| Crystal | Symmetry | Theory | Volume [Å³ per atom] | observed |
|---|---|---|---|---|
| ZrSi₂GeO₈ | P1̄, #2 | MACE-MPA-0 (machine-learned potential) | 9.6 | - |
| zinc blende Si₀.₅Ge₀.₅ | - | SevenNet-l3i5 (machine-learned potential) | 21.9 | - |
| Ga₅InPSb₅ | Pmm2, #25 | DFT-PBEsol | 27.9 | - |
| Ce3ZrO8 | C2/m | DFT-PBEsol | 12.5 | - |
| Ni₆GdAs₄ | P6̄m2, #187 | PBE+U | 14.1 | - |
| magnetite (Fe₃O₄) | Fd3̄m, #227 | DFT-PBE | 10.5 | volume 10.57 Å³/atom (diffraction) |
| Ge3SnO8 | Immm | DFT-PBEsol | 10.1 | - |
| ordered AlP₀.₂₅As₀.₇₅ | Amm2, #38 | DFT-PBEsol | 22.3 | - |